DFT results

Task: estimate the r2SCAN, of the electrons alone, at long wavelengths result for F<sub>6</sub>LiTl<sub>2</sub>Y (space group No. 225).
Answer: linear birefringence 0.000 and index of refraction (n) 1.750

Q: What does r2SCAN, of the electrons alone, at long wavelengths give for trithorium tetranitride (Th<sub>3</sub>N<sub>4</sub>) (space group No. 166)?
A: The linear birefringence is 0.078 and the index of refraction (n) is 2.846.

Task: estimate the HSE06, of the electrons alone, at long wavelengths result for orthorhombic bismuth orthotantalate.
Answer: linear birefringence 0.049 and index of refraction (n) 2.225

Task: estimate the r2SCAN, of the electrons alone result for LiBr<sub>3</sub>·2H<sub>2</sub>O (space group No. 10).
Answer: linear birefringence 0.857 and index of refraction (n) 1.867

Q: What does r2SCAN, of the electrons alone, at long wavelengths give for CsPbBiS3 (space group P21/m)?
A: The linear birefringence is 0.587 and the index of refraction (n) is 2.862.

Q: What does HSE06, of the electrons alone, at long wavelengths give for post-perovskite calcium titanium trioxide?
A: The linear birefringence is 0.268 and the index of refraction (n) is 2.180.
When CaTiO3 (perovskite, Pnma) is measured, the size of the birefringence is 0.017 (at 589 nm) and the refractive index is 2.34 (at 589 nm).

Task: estimate the r2SCAN, of the electrons alone, at long wavelengths result for Rb3Ca2Cl7 (space group I4/mmm).
Answer: linear birefringence 0.000 and index of refraction (n) 1.567

Q: What does HSE06, of the electrons alone, at long wavelengths give for Zn3WO6 (space group R3)?
A: The linear birefringence is 0.062 and the index of refraction (n) is 2.104.

Q: What does r2SCAN, of the electrons alone, at long wavelengths give for Li2GeTe2 (space group P-3m1)?
A: The linear birefringence is 0.629 and the index of refraction (n) is 3.330.

Q: What does r2SCAN, of the electrons alone, at long wavelengths give for Bi<sub>2</sub>GeTe<sub>4</sub> (space group No. 166)?
A: The linear birefringence is 1.255 and the index of refraction (n) is 5.064.

Task: estimate the HSE06, of the electrons alone, at long wavelengths result for KLuO<sub>2</sub> (space group No. 166).
Answer: linear birefringence 0.121 and index of refraction (n) 1.800

Q: What does r2SCAN, of the electrons alone, at long wavelengths give for CaCl<sub>6</sub>LaLi (space group No. 143)?
A: The linear birefringence is 0.026 and the index of refraction (n) is 1.859.

Task: estimate the r2SCAN, of the electrons alone, at long wavelengths result for CdSb<sub>4</sub>Zn (space group No. 22).
Answer: linear birefringence 0.169 and index of refraction (n) 4.760

Task: estimate the r2SCAN, of the electrons alone, at long wavelengths result for strontium thiocyanate (Sr(SCN)<sub>2</sub>) (space group No. 12).
Answer: linear birefringence 0.510 and index of refraction (n) 1.815

Task: estimate the r2SCAN, of the electrons alone, at long wavelengths result for Na<sub>2</sub>PtS<sub>2</sub> (space group No. 36).
Answer: linear birefringence 0.813 and index of refraction (n) 2.398

Task: estimate the r2SCAN, of the electrons alone, at long wavelengths result for SrGeP2S6 (space group P21).
Answer: linear birefringence 0.251 and index of refraction (n) 2.385

Q: What does r2SCAN, of the electrons alone, at long wavelengths give for AgBaBr<sub>3</sub> (space group No. 63)?
A: The linear birefringence is 0.067 and the index of refraction (n) is 1.994.

Q: What does r2SCAN, of the electrons alone, at long wavelengths give for cadmium indium telluride (CdIn<sub>2</sub>Te<sub>4</sub>) (space group No. 87)?
A: The linear birefringence is 0.145 and the index of refraction (n) is 3.017.

Task: estimate the r2SCAN, of the electrons alone, at long wavelengths result for HfK<sub>2</sub>O<sub>3</sub> (space group No. 193).
Answer: linear birefringence 0.261 and index of refraction (n) 1.796

Task: estimate the r2SCAN, of the electrons alone, at long wavelengths result for HfS2 (space group Pnma).
Answer: linear birefringence 0.470 and index of refraction (n) 2.869
Measurements on HfS2 (P-3m1) find a refractive index of 2.49.

Q: What does r2SCAN, of the electrons alone, at long wavelengths give for MoO3 (space group Pmc21)?
A: The linear birefringence is 0.562 and the index of refraction (n) is 2.306.
When MoO3 (Pnma) is measured, the refractive index is 2.3.

Task: estimate the r2SCAN, of the electrons alone, at long wavelengths result for GaN<sub>2</sub>Sc (space group No. 26).
Answer: linear birefringence 0.037 and index of refraction (n) 2.437

Task: estimate the r2SCAN, of the electrons alone, at long wavelengths result for NaPO3 (space group P21).
Answer: linear birefringence 0.032 and index of refraction (n) 1.521
When NaPO3 (amorphous) is measured, the refractive index is 1.482 (at 589 nm).

Task: estimate the r2SCAN, of the electrons alone, at long wavelengths result for GaLiNiTi (space group No. 216).
Answer: linear birefringence 0.000 and index of refraction (n) 4.710

Task: estimate the r2SCAN, of the electrons alone, at long wavelengths result for HgPtSSe (space group No. 4).
Answer: linear birefringence 0.344 and index of refraction (n) 3.342

Task: estimate the r2SCAN, of the electrons alone, at long wavelengths result for strontium metaborate (SrB<sub>2</sub>O<sub>4</sub>) (space group No. 60).
Answer: linear birefringence 0.135 and index of refraction (n) 1.634
Measurements on it find a refractive index of 1.66 (powder, at 589 nm, greatest principal value, grain immersion).

Q: What does r2SCAN, of the electrons alone, at long wavelengths give for BaO<sub>8</sub>P<sub>2</sub>Sn (space group No. 12)?
A: The linear birefringence is 0.039 and the index of refraction (n) is 1.677.

Task: estimate the r2SCAN, of the electrons alone, at long wavelengths result for silver indium disulfide (AgInS<sub>2</sub>) (space group No. 166).
Answer: linear birefringence 0.026 and index of refraction (n) 3.124
Experiment gives AgInS2 (chalcopyrite, I-42d) a refractive index of 2.5.

Task: estimate the r2SCAN, of the electrons alone, at long wavelengths result for Na2LiAlF6 (space group Fm-3m).
Answer: linear birefringence 0.000 and index of refraction (n) 1.378

Task: estimate the HSE06, of the electrons alone, at long wavelengths result for F<sub>6</sub>PbRa<sub>2</sub> (space group No. 44).
Answer: linear birefringence 0.006 and index of refraction (n) 1.561

Q: What does r2SCAN, of the electrons alone, at long wavelengths give for ZnSc2S4 (space group Fd-3m)?
A: The linear birefringence is 0.000 and the index of refraction (n) is 2.615.

Q: What does r2SCAN, of the electrons alone, at long wavelengths give for thorium(IV) selenide (ThSe<sub>2</sub>) (space group No. 62)?
A: The linear birefringence is 0.023 and the index of refraction (n) is 3.144.